crystal, space group, lab value, functional, result
MnFeZn2, "I4/mmm, #139", -, r2SCAN, magnetisation μ_0M 1.30 T; spin polarization ratio at the Fermi level -51 %
LiEuUF8, I-4, -, r²SCAN+U, magnetisation μ_0M 0.60 T; spin polarization ratio at the Fermi level 100 %
C8H20N14Ni, "P-1, #2", -, r²SCAN+rVV10, magnetisation μ_0M 0.068 T
CaLa2CoO6, "P21/c, #14", -, r²SCAN+U, magnetisation μ_0M 0.091 T
La11Co5In, "C2/m, #12", -, r2SCAN, magnetisation μ_0M 0.005 T; spin polarization ratio at the Fermi level 0.0 %
Sc2Co3Sn, P63/mmc, -, r2SCAN, magnetisation μ_0M 0.44 T; spin polarization ratio at the Fermi level 0.0 %
CsRbPuO3, C2/c, -, r²SCAN+U, magnetisation μ_0M 0.32 T
Co2MnGa, P4/mmm, "Co2MnGa (L21 full Heusler (Cu2MnAl type), Fm-3m): saturation moment per atom 1.012 μB (magnetometry)", r2SCAN, magnetisation μ_0M 1.12 T; spin polarization ratio at the Fermi level 3 %
Ca3LaMn2Ir2O12, "P1, #1", -, r²SCAN+U, magnetisation μ_0M 0.25 T; spin polarization ratio at the Fermi level 100 %
vanadium(III) fluoride, "I41/a, #88", -, r²SCAN+U, magnetisation μ_0M 0.33 T
LiBaPuBr6, "P-31c, #163", -, r²SCAN+U, magnetisation μ_0M 0.18 T
LuTiO3, "Pnma, #62", -, r²SCAN+U, magnetisation μ_0M 0.21 T
K3LiPu2Se6, C2/m, -, r²SCAN+rVV10, magnetisation μ_0M 0.27 T
Ce2PH2Cl, "P-3m1, #164", -, r2SCAN, magnetisation μ_0M 0.21 T
Pu2Ni17, "P63/mmc, #194", -, r2SCAN, magnetisation μ_0M 0.057 T; spin polarization ratio at the Fermi level 75 %
HfZrAg4, "P4/mmm, #123", -, r2SCAN, magnetisation μ_0M 0.018 T; spin polarization ratio at the Fermi level 3 %